In the lab, Na3SbS4 (P-421c) shows a volume of 23.39 Å³/atom (diffraction).
Q: What does hybrid DFT (HSE06) give for tetragonal Na3SbS4 [P-42_1c, #114]?
A: The V/N is 24 Å^3/atom.